Calculations on Zn2SrBa3P2Sb2 (Pm) with r2SCAN+SOC yield a calculated smallest direct gap of 0.751 eV.
Calculations on Bi2Ge2O7 (C2/m) (P = 12 GPa) with evGW0@PBEsol yield a calculated band gap of 3.66 eV.
With HSE06, we obtain for NaLi2Zr3Rh3Sn3 (Imm2) (remark: without LO-TO splitting) a highest zone-center phonon frequency of 401 cm⁻¹.
With PBEsol, we obtain for AgCNS (R3m) a volume of 21.6 Å³ per atom. In experiments on AgCNS (C2/c), the volume is 18.00 Å³/atom (293 K, diffraction).